We ran r²SCAN on YCuAs2 in P4/nmm, tetragonal and found that its volume is 18.7 Å³/atom. Experimentally, it has a volume of 18.67 Å³/atom (293 K, diffraction).

We ran PBEsol on delafossite LaCuO2 in R-3m and found that its volume is 17.7 Å³/atom. Experiment gives it a volume of 18.10 Å³/atom (diffraction).

When NaAlSi (001) in P4/nmm, tetragonal is calculated with r²SCAN, the work function is 2.14 eV.

We ran r²SCAN+rVV10 on PbAuSe3 (103) in I4/mcm, tetragonal and found that its surface energy is 0.47 J/m2.

We ran LDA (rigid bands) on Cl|Ge4Si2|H at −3% strain with 12×10¹² electrons per cm² and found that its Stark shift of the gap is 173 meV and its capacitance-equivalent thickness is 1.64 nm.

We ran PBE on C49 titanium disilicide and found that its volume is 14.3 Å³/atom. When TiSi2 (Fddd) is measured, the volume is 14.14 Å³/atom (diffraction).

We ran PBEsol on BN: monolayer hexagonal BN with 1 O added, and 2 B and 1 N removed, structure 0a3057 and found that its energy from the start is -1.57 eV.

We ran r²SCAN+rVV10 on Cu2ScS2 (01-11) in P-3m1, trigonal and found that its work function is 3.51 eV.